First-principles data

formula; space group; case; method; result; experiment
ordered K2LiAl0.5Ga0.5P2; I222; P = 2 GPa; HSE06; "lattice constant a 6.032 Å; lattice constant b 6.026 Å; lattice constant c 14.42 Å; density 2.476 g/cm³; mean distance to the nearest neighbour 2.712 Å; shortest distance from Ga to its first shell of neighbours 2.420 Å"; -
β-indium(II) selenide; -; -1% [0001] uniaxial strain; r2SCAN+D3(BJ); "lattice constant a 4.026 Å; lattice constant c 16.79 Å; density 5.461 g/cm³; mean distance to the nearest neighbour 2.643 Å; shortest distance from Se to its first shell of neighbours 2.643 Å; longest distance from Se to its first shell of neighbours 2.643 Å"; "unstrained InSe (hexagonal, P63/mmc): density = 5.55 g/cm³; unstrained InSe (β, P63/mmc): a = 4, c = 16.62 Å (exfoliated flakes, X-ray diffraction)"
MgZr2ScRu2; I4mm; -; r²SCAN; "lattice constant a 4.636 Å; lattice constant c 21.01 Å; density 6.677 g/cm³; mean distance to the nearest neighbour 2.834 Å"; -
Bi6Se4S2Te3; Cm; -; HSE06+D3; "lattice constant a 7.262 Å; lattice constant b 12.58 Å; lattice constant c 10.27 Å; density 7.344 g/cm³; mean distance to the nearest neighbour 2.880 Å; β of the conventional cell 103.6 °"; -
AgPbOBr; P4/nmm; at 1 GPa; r2SCAN+rVV10; "lattice constant a 3.902 Å; lattice constant c 13.23 Å; density 6.773 g/cm³; mean distance to the nearest neighbour 2.551 Å; shortest distance from O to its first shell of neighbours 2.299 Å; longest distance from O to its first shell of neighbours 2.299 Å"; -
NiPt; Pmma; P = 6 GPa; r²SCAN; "lattice constant a 4.275 Å; lattice constant b 2.717 Å; lattice constant c 4.425 Å; density 16.40 g/cm³; mean distance to the nearest neighbour 2.570 Å; shortest distance from Pt to its first shell of neighbours 2.570 Å"; -
ordered Al0.5In0.5Bi2Se4; P2/m; +2% [100] uniaxial strain; r²SCAN; "lattice constant a 7.725 Å; lattice constant b 3.845 Å; lattice constant c 13.06 Å; density 6.891 g/cm³; mean distance to the nearest neighbour 2.713 Å; shortest distance from In to its first shell of neighbours 2.754 Å"; -
NaTbO2; I41/amd; -; PBEsol; "lattice constant a 4.609 Å; lattice constant c 10.27 Å; density 6.513 g/cm³; mean distance to the nearest neighbour 2.292 Å"; a = 4.631, c = 10.374 Å (α-LiFeO2 type)
ordered LuMo0.5W0.5N3; R3; -; r²SCAN; "lattice constant a 5.478 Å; lattice constant c 14.12 Å; density 9.690 g/cm³; mean distance to the nearest neighbour 1.948 Å"; -
NbSn; I4/mmm; -; r²SCAN; "lattice constant a 3.462 Å; lattice constant c 15.07 Å; density 7.785 g/cm³; mean distance to the nearest neighbour 2.880 Å; shortest distance from Sn to another atom 2.915 Å"; -
ordered Ge0.9Sn0.1; I-4; biaxially strained by -1.6% in the (001) plane; r²SCAN; "lattice constant a 8.965 Å; lattice constant c 5.832 Å; density 5.472 g/cm³; mean distance to the nearest neighbour 2.460 Å; shortest distance from Ge to its first shell of neighbours 2.442 Å; longest distance from Ge to its first shell of neighbours 2.609 Å"; -
SrMg2Ir4Si4; I-42m; P = 5 GPa; r²SCAN; "lattice constant a 6.904 Å; lattice constant c 8.010 Å; density 8.850 g/cm³; mean distance to the nearest neighbour 2.434 Å"; -
NaLi2AgI4; I-42m; -; HSE06; "lattice constant a 6.640 Å; lattice constant c 13.24 Å; density 3.711 g/cm³; mean distance to the nearest neighbour 2.835 Å"; -
La2Fe2O3S2; I4/mmm; ferromagnetically ordered; PBEsol; "lattice constant a 3.944 Å; lattice constant c 17.59 Å; density 6.088 g/cm³; mean distance to the nearest neighbour 2.261 Å"; La2Fe2O3S2 (body-centred tetragonal layered oxychalcogenide, I4/mmm): a = 4.044, c = 17.895 Å (300 K, neutron powder diffraction)
Mn3AsCl2Br; Pm; biaxially strained by -1% in the (010) plane; PBEsol; "lattice constant a 6.639 Å; lattice constant b 3.892 Å; lattice constant c 7.318 Å; density 3.430 g/cm³; mean distance to the nearest neighbour 2.419 Å; shortest distance from As to its first shell of neighbours 2.442 Å"; -
PdSe2; Pa-3; -; r²SCAN; "lattice constant a 6.236 Å; density 7.240 g/cm³; mean distance to the nearest neighbour 2.468 Å; shortest distance from Pd to its first shell of neighbours 2.616 Å; longest distance from Pd to its first shell of neighbours 2.616 Å"; PdSe2 (distorted pyrite-type orthorhombic, Pbca): density = 6.77 g/cm³
BaAl2ZrO6; R32; -; r²SCAN; "lattice constant a 5.344 Å; lattice constant c 13.14 Å; density 5.804 g/cm³; mean distance to the nearest neighbour 1.995 Å"; -
Ni2CuAuSe8; C2/m; -; r²SCAN; "lattice constant a 9.759 Å; lattice constant b 7.295 Å; lattice constant c 8.407 Å; density 6.772 g/cm³; mean distance to the nearest neighbour 2.402 Å; β of the conventional cell 124.2 °"; -
Ru3CoAl4; Cmmm; -; r²SCAN; "lattice constant a 5.892 Å; lattice constant b 11.79 Å; lattice constant c 2.954 Å; density 7.607 g/cm³; mean distance to the nearest neighbour 2.533 Å"; -
C6H2Ga2Cl2O4; P-1; -0.8% [100] uniaxial strain; HSE06+D3; "lattice constant a 4.718 Å; lattice constant b 6.126 Å; lattice constant c 7.725 Å; density 2.737 g/cm³; mean distance to the nearest neighbour 1.437 Å; shortest distance from Cl to its first shell of neighbours 2.122 Å"; -
Cu2HgSnSTe3; Cm; +3% [010] uniaxial strain; r²SCAN; "lattice constant a 8.607 Å; lattice constant b 8.890 Å; lattice constant c 7.258 Å; density 6.348 g/cm³; mean distance to the nearest neighbour 2.490 Å; shortest distance from Hg to its first shell of neighbours 2.689 Å"; -
FeCo3Ni3; P63/m; biaxially strained by -2.4% in the (0001) plane; PBEsol; "lattice constant a 6.357 Å; lattice constant c 4.040 Å; density 9.601 g/cm³; mean distance to the nearest neighbour 2.384 Å; shortest distance from Co to its first shell of neighbours 2.371 Å; longest distance from Co to its first shell of neighbours 2.458 Å"; -
As2Ga2S3Te3; R3m; +0.5% biaxial strain in the (0001) plane; r2SCAN+rVV10; "lattice constant a 3.799 Å; lattice constant c 56.25 Å; density 5.444 g/cm³; mean distance to the nearest neighbour 2.652 Å; shortest distance from S to its first shell of neighbours 2.451 Å; longest distance from S to its first shell of neighbours 2.779 Å"; -
tin(II) oxide; Pnma; -; rev-vdW-DF2; "lattice constant a 11.86 Å; lattice constant b 3.380 Å; lattice constant c 3.829 Å; density 5.830 g/cm³; mean distance to the nearest neighbour 2.146 Å"; SnO (tetragonal, PbO (red) type, P4/nmm): density = 6.25 g/cm³